First-principles data

Q: What does DFT-PBEsol give for NaCl-type LaN?
A: The formation energy is -1.40 eV per atom.
Experiment gives it a formation enthalpy of -316.9 kJ/mol (powder, 298 K, oxide melt solution calorimetry).